compound	space group	system	method	remark	result	measured
rhombohedral Sc3FeS6	R-3	-	HSE06	doubtful: the run may have ended in a false, metastable or unconverged electronic or spin state	largest on-site spin moment 3.960 μ_B	-
orthorhombic CdHg2S2Se	Cmc21	-	r²SCAN	-	formation energy per atom -0.4 eV/atom	-
monoclinic Ta2Re4Mo	C2/m	-	HSE12s	-	average volume per atom 16 Å3/atom	-
orthorhombic Ta4CoNi	Cccm	-	MS-B86bl	-	density of electronic states g(E) within roughly 0.4 eV on either side of the Fermi level 0.889 states/eV per atom	-
trigonal CsK5As2	P3m1	on the lattice of CsK5P2	PBEsol	-	Voigt–Reuss–Hill shear modulus 7.36 GPa; Hill Young's modulus E_H 19.39 GPa; elastic tensor component C11 29.89 GPa; elastic tensor component C12 16.14 GPa; elastic tensor component C13 7.82 GPa; elastic tensor component C33 36.04 GPa	-
tetragonal Cs2TeO2F4	I4/mmm	-	HSE06	doubtful: the cell's symmetry or starting geometry may have kept it from a lower structure	Voigt–Reuss–Hill shear modulus 5.13 GPa; Hill Young's modulus E_H 13.79 GPa	-
alpha-Zn3P2	P42/nmc	-	PBEsol	-	average volume per atom 18 Å3/atom	volume 18.59 Å³/atom (diffraction)
hexagonal SrAg2Ga3	P6/mmm	-	LDA	-	density of electronic states g(E) within roughly 0.2 eV on either side of the Fermi level 0.290 states/eV per atom	-
tetragonal Cu2AuInTiSe4	P-42m	-	PBEsol+SOC	-	calculated lowest direct band-gap energy E_dir 1.359 eV	-
cubic TiRu2Si	Fm-3m	-	LDA	-	density of electronic states g(E) within roughly 0.2 eV on either side of the Fermi level 0.036 states/eV per atom	-
Cd5Be3Se6Te2	R3m	-	PBEsol	-	formation energy per atom -0.4 eV/atom	-
COSe	R3m	-	rVV10	-	elastic tensor component C33 42.82 GPa; elastic tensor component C44 3.07 GPa; Poisson's ratio (Hill) 0.273	-
tetragonal TiPd2	I4/mmm	-1.5% uniaxial strain along [100]	PBEsol	-	average volume per atom 15 Å3/atom	-
rhombohedral Mg2LaTaO6	R-3	-	HSE06	-	calculated E_gap 5.9 eV	-
orthorhombic Zr2TiCo3Cu6	Fmmm	-	HSE06	-	density of electronic states g(E) within roughly 0.4 eV on either side of the Fermi level 0.273 states/eV per atom	-
orthorhombic Zn2SeTe	Pmmn	-	rSCAN	doubtful: it includes the strain energy of another functional's geometry	formation energy per atom -0.3 eV/atom	-
karrooite (MgTi2O5)	Cmcm	-0.8% biaxial strain in the (010) plane	r²SCAN	-	lattice parameter a 3.709 angstrom; unit-cell parameter b 9.794 angstrom; length of lattice vector c 9.923 angstrom; D_calc 3.686 g/cm3; mean nearest-neighbour (NN) spacing 1.889 angstrom; smallest first-neighbour distance of oxygen 1.814 angstrom	MgTi2O5 (Cmcm): a = 3.745, b = 9.728, c = 9.99 Å (diffraction, on the paper's own axes); unstrained MgTi2O5 (Cmcm): density 3.58 g/cm³
tetragonal MnCo5Al4	P4/mmm	at 5 GPa	PBEsol	-	calculated E_gap 0.0 eV	-
monoclinic Cu2NiSnO4	P2/m	spins up-up-down-down	HSEsol	-	magnetization M 0.0 μB/atom	-
tetragonal Fr2AsOF5	I4mm	-0.8% uniaxial strain along [110]	PBEsol	-	total energy per atom referenced to zero strain 0.116 meV/atom; σ_uniaxial (tensile > 0) -0.121 GPa	-
BaCaAsH	P63mc	-	PBEsol+D3	-	average volume per atom 27 Å3/atom	-
trigonal Ga7AlTe2Se6	P3m1	-1% uniaxial strain along [1-100]	LDA	-	calculated E_gap 0.7 eV	-
rhombohedral AgAl4	R-3m	-	r2SCAN+D3(BJ)	-	average volume per atom 16 Å3/atom	-
tetragonal Fe3Ni2	P4/mmm	+1.6% uniaxial strain along [100]	PBEsol	-	calculated E_gap 0.0 eV	-
CoSnO3	R-3	-3% uniaxial strain along [0001], other dimensions held	HSE06	-	mean nearest-neighbour (NN) spacing 2.023 angstrom; smallest first-neighbour distance of cobalt 2.040 angstrom; longest Co bond length in the first coordination shell 2.209 angstrom	-
monoclinic Mg2Pb2P3As	C2	-	HSE06	-	bulk modulus K 53 GPa	-
orthorhombic IrNO2F6	Cmmm	-	MS1	doubtful: it includes the strain energy of another functional's geometry	formation energy per atom -0.9 eV/atom	-
tetragonal strontium metatantalate	P4/mmm	-	TPSS	doubtful	electron band mass 0.41 m_0	-
monoclinic In2Al3N5	C2/m	+2% biaxial strain in the (001) plane	r²SCAN	-	hole conductivity effective mass (directional harmonic mean) 0.601 m_0; total energy per atom referenced to zero strain 9.535 meV/atom; mean biaxial stress (tension positive) 7.493 GPa	-
monoclinic RbKAuP	P21/m	-	HSE06	-	electron band mass 0.34 m_0	-
orthorhombic-I zirconium oxide	-	+1.6% biaxial strain in the (001) plane, other dimensions held	PBEsol	-	hole conductivity effective mass (directional harmonic mean) 2.112 m_0; total energy per atom referenced to zero strain 8.001 meV/atom; mean biaxial stress (tension positive) 7.519 GPa	-
Rh5Fe	P4/mmm	at 5 GPa	PBEsol	not the ground state; doubtful	magneto-crystalline anisotropy energy per atom (positive values indicate an easy axis) -0.029 meV/atom; uniaxial magnetocrystalline anisotropy constant K_u (positive for easy axis) -0.356 MJ/m³	-